First-principles data

[PBEsol+D3] B2S4Sr (Cccm): energy relative to the R-3 phase = -81.53 meV per atom
[GFN1-xTB (tight binding)] HfPt8 intermetallic (I4/mmm): bulk modulus B0 = 152 GPa
[r²SCAN] Co4IrPtNi2Al8 (Fmm2): net magnetic moment μ = 0.23 μB/atom
[N12] Ca4CdPb2 intermetallic (R-3m): G_Hill = 18.09 GPa, modulus of elasticity (Hill average) = 45.19 GPa, second-order elastic constant C11 = 58.53 GPa, second-order elastic constant C12 = 17.46 GPa, second-order elastic constant C13 = 14.14 GPa, second-order elastic constant C33 = 61.32 GPa
[HSE06] Mg2CdZnTe4 (Cm), -0.5% uniaxial strain along [001]: me* = 0.16 m_0
[PBEsol] Ge2O6SrZn (R-3): me* = 0.36 m_0
[LDA] tantalum nickel silicide Ta2NiSi3 (Fmmm), constrained to the Zr2NiSi3 lattice: calculated Eg = 0.00 eV
[LDA] Sn2GePb (I-42d): calculated Eg = 0.00 eV
[PET-OMat-S (machine-learned potential)] indium telluride In2Te3 (I41md): atomic volume = 44.1 Å3/atom [expt.: In2Te3 (F-43m): volume = 35.18 Å³/atom (diffraction)]
[PBEsol] lead magnesium tin sulfide PbMgSn2S4 (Cmmm): G_Hill = 30.33 GPa, modulus of elasticity (Hill average) = 78.55 GPa, Poisson's ratio from the Hill-averaged bulk and shear moduli = 0.295, polycrystalline longitudinal elastic wave velocity vl = 4.363 km s⁻¹, isotropic aggregate VS = 2.353 km s⁻¹, θD^el = 276.5 K
[r²SCAN+rVV10] tin niobium platinum selenide SnNbPt2Se8 (P2/m): formation energy per atom = -0.50 eV/atom
[PBEsol] Al2Ga3N3P2 (Cm): formation energy per atom = -0.58 eV/atom
[PBEsol] Mg2Hf2Sc intermetallic (I4/mmm): formation energy per atom = 0.05 eV/atom
[r²SCAN] Ta2W2Co intermetallic (I4/mmm) (remark: not the ground state): theoretical density = 16.56 g/cm³, mean nearest-neighbour distance = 2.702 Å, a = 3.167 Å, cell parameter along the c axis = 15.77 Å, average Co-site bond length (8 nearest neighbors) = 2.694 Å
[r²SCAN] lutetium scandium antimonide Lu3ScSb4 (Pm-3m), uniaxially strained by +3% along [111]: axial stress under uniaxial loading (tensile positive) = 2.086 GPa
[r²SCAN+D3(BJ)] C3H9ClSn (P21/m) (remark: doubtful): direction-averaged hole mass mh (harmonic mean) = 3.161 m_0